DFT-LDA run on tetragonal LaNi2P2 [I4/mmm], (001) in-plane biaxial strain of -1% finished: N(E) within ~0.2 eV of E_F = 0.390 states/eV per atom, energy relative to the unstrained structure = 2.535 meV atom⁻¹, mean biaxial stress (tension positive) = -2.161 GPa
DFT (PBEsol) run on orthorhombic TiNb2Pt [Ama2] finished: N(E) within ~0.2 eV of E_F = 0.700 states/eV per atom, G_VRH = 99.93 GPa, Hill-averaged Young's modulus = 258.8 GPa, Voigt-Reuss-Hill Poisson ratio ν_VRH = 0.295, longitudinal wave velocity of the polycrystalline aggregate = 5.629 km/s, isotropic aggregate V_S = 3.036 km/s
HISS run on orthorhombic HfTi2N2 [Immm], under 7.5 GPa finished: N(E) within ~0.2 eV of E_F = 0.271 states/eV per atom
DFT (PBEsol) run on tetragonal LaRh2In2B [P4/mmm] finished: N(E) within ~0.2 eV of E_F = 0.921 states/eV per atom, C11 = 235.3 GPa, C12 = 75.50 GPa, C13 = 87.21 GPa, C33 = 163.5 GPa, C44 = 68.07 GPa
DFT (r2SCAN) run on tetragonal Ta4NiAl [I422], constrained to the Zr4NiAl lattice finished: N(E) within ~0.2 eV of E_F = 0.924 states/eV per atom, polarization-averaged intraband plasma energy = 2.555 eV, free-carrier plasma energy in the ab plane = 2.164 eV, Drude plasma energy ħω_p along the c axis = 3.196 eV, ρ × λ (directional average) = 17.53 10⁻¹⁶ Ω m², product of resistivity and electron mean free path in the ab plane = 22.21 10⁻¹⁶ Ω m²
HISS run on orthorhombic CoSi [Immm], applied [010]–[001] shear of +2.25% finished: N(E) within ~0.2 eV of E_F = 0.154 states/eV per atom, mean Fermi velocity ⟨v_F⟩ = 6.123 10⁵ m/s, energy relative to the unstrained structure = 2.725 meV atom⁻¹, τ = 3.552 GPa
DFT-LDA run on hexagonal Sc6RhP2 [P-62m] finished: N(E) within ~0.2 eV of E_F = 1.341 states/eV per atom
WC run on CrPt [P4/mmm] (remark: not the ground state) finished: N(E) within ~0.2 eV of E_F = 1.037 states/eV per atom, mean Fermi velocity ⟨v_F⟩ = 3.718 10⁵ m/s, spin polarisation in the vicinity of the Fermi level = 34.13 %, largest atomic spin magnetic moment = 0.823 Bohr magnetons; vs experiment: CrPt (CuAu (L1_0) type, P4/mmm): ordered moment = 2.24 μB (for Cr, 298 K, neutron diffraction)
DFT (PBEsol) run on tetragonal MnCo5P [P4/mmm] finished: N(E) within ~0.2 eV of E_F = 1.038 states/eV per atom, spin polarisation in the vicinity of the Fermi level = 27.56 %, largest atomic spin magnetic moment = 1.366 Bohr magnetons
SOGGA run on tetragonal GdAgO [P4/nmm] finished: N(E) within ~0.2 eV of E_F = 0.140 states/eV per atom, spin polarisation in the vicinity of the Fermi level = -16.40 %, largest atomic spin magnetic moment = 6.768 Bohr magnetons
LDA+SOC run on cubic MnPt3 [Pm-3m], constrained to the MnFe3 lattice finished: N(E) within ~0.2 eV of E_F = 0.862 states/eV per atom, largest atomic spin magnetic moment = 3.220 Bohr magnetons, largest single-atom μ_orb (magnitude) = 0.049 Bohr magnetons; vs experiment: unstrained MnPt3 (Pm-3m): ordered moment = 3.6 μB (for Mn, 77 K, neutron diffraction with magnetization)
hybrid DFT (HSE06) run on La2AlSi2 [Immm] finished: N(E) within ~0.2 eV of E_F = 0.528 states/eV per atom
WC run on orthorhombic Ti6Cd2Cu [Fmmm], +0.75% [010] uniaxial strain finished: N(E) within ~0.2 eV of E_F = 0.849 states/eV per atom
DFT (r2SCAN) run on rhombohedral AuNiTe2 [R-3m] finished: N(E) within ~0.2 eV of E_F = 0.587 states/eV per atom, mean Fermi velocity ⟨v_F⟩ = 6.893 10⁵ m/s, polarization-averaged intraband plasma energy = 6.578 eV, free-carrier plasma energy in the ab plane = 6.863 eV, Drude plasma energy ħω_p along the c axis = 5.967 eV, ρ × λ (directional average) = 8.914 10⁻¹⁶ Ω m²
DFT (PBEsol) run on monoclinic Ag2CuZn [C2/m] finished: N(E) within ~0.2 eV of E_F = 0.259 states/eV per atom, mean Fermi velocity ⟨v_F⟩ = 11.30 10⁵ m/s, G_VRH = 37.70 GPa, Hill-averaged Young's modulus = 102.8 GPa, Voigt-Reuss-Hill Poisson ratio ν_VRH = 0.363, longitudinal wave velocity of the polycrystalline aggregate = 4.251 km/s
v2-sregTM run on Ag2In [Cmcm], +0.75% biaxial strain in the (001) plane finished: N(E) within ~0.2 eV of E_F = 0.273 states/eV per atom
DFT-LDA run on V3Mo3Sn2 [R32] finished: N(E) within ~0.2 eV of E_F = 0.462 states/eV per atom
DFT (r2SCAN) run on orthorhombic TaP [Pnma] finished: N(E) within ~0.2 eV of E_F = 0.373 states/eV per atom
DFT-LDA run on rhombohedral Sc2Pd3Pt [R-3m] finished: N(E) within ~0.2 eV of E_F = 0.735 states/eV per atom
DFT (PBEsol) run on tetragonal BaAgGa [P4/nmm] finished: N(E) within ~0.2 eV of E_F = 0.781 states/eV per atom, G_VRH = 11.53 GPa, Hill-averaged Young's modulus = 30.10 GPa, C11 = 58.80 GPa, C12 = 13.73 GPa, C13 = 19.88 GPa
DFT (PBEsol) run on cubic HfWCu4 [F-43m] finished: N(E) within ~0.2 eV of E_F = 1.251 states/eV per atom, spin polarisation in the vicinity of the Fermi level = 2.90 %, G_VRH = 63.52 GPa, Hill-averaged Young's modulus = 171.1 GPa, C11 = 269.3 GPa, C12 = 144.4 GPa
LAK run on V2CP MAX phase [P63/mmc] finished: N(E) within ~0.2 eV of E_F = 0.403 states/eV per atom
r2SCAN+SOC run on cubic FeCo2Ga [Fm-3m] finished: N(E) within ~0.2 eV of E_F = 0.402 states/eV per atom, largest atomic spin magnetic moment = 2.926 Bohr magnetons, largest single-atom μ_orb (magnitude) = 0.041 Bohr magnetons
optB88-vdW run on tetragonal YAu5 [P4/mmm] finished: N(E) within ~0.2 eV of E_F = 0.325 states/eV per atom
DFT (PBEsol) run on PbTe2 [I4/mcm], +6.75% shear strain between [110] and [001] finished: N(E) within ~0.2 eV of E_F = 0.171 states/eV per atom, energy relative to the unstrained structure = 10.70 meV atom⁻¹, τ = 1.571 GPa
AM05 run on monoclinic Ag3BiSe4 [C2/m] finished: N(E) within ~0.2 eV of E_F = 0.366 states/eV per atom
DFT (PBEsol) run on Ta2Ru [P4/mmm] finished: N(E) within ~0.2 eV of E_F = 0.826 states/eV per atom, polarization-averaged intraband plasma energy = 4.040 eV, free-carrier plasma energy in the ab plane = 4.419 eV, Drude plasma energy ħω_p along the c axis = 3.150 eV, ρ × λ (directional average) = 12.15 10⁻¹⁶ Ω m², product of resistivity and electron mean free path in the ab plane = 10.09 10⁻¹⁶ Ω m²
r2SCAN-L run on rhombohedral Sc2PAs [R-3m] finished: N(E) within ~0.2 eV of E_F = 0.117 states/eV per atom
r2SCAN+rVV10 run on cubic Mn2FeIn [F-43m] (remark: not the ground state) finished: N(E) within ~0.2 eV of E_F = 1.030 states/eV per atom, mean Fermi velocity ⟨v_F⟩ = 2.937 10⁵ m/s, spin polarisation in the vicinity of the Fermi level = -67.67 %, largest atomic spin magnetic moment = 3.815 Bohr magnetons
v2-sregTM run on Ti3Ir2Ga3 [P-62m] finished: N(E) within ~0.2 eV of E_F = 0.374 states/eV per atom
DFT-LDA run on Sc2AsO [R-3m] finished: N(E) within ~0.2 eV of E_F = 0.442 states/eV per atom, mean Fermi velocity ⟨v_F⟩ = 4.297 10⁵ m/s
HSE03 run on SrMgAgSn2 [I-4m2], +1.5% uniaxial strain along [001] finished: N(E) within ~0.2 eV of E_F = 0.206 states/eV per atom, energy relative to the unstrained structure = 1.481 meV atom⁻¹, uniaxial stress (tension positive) = 1.141 GPa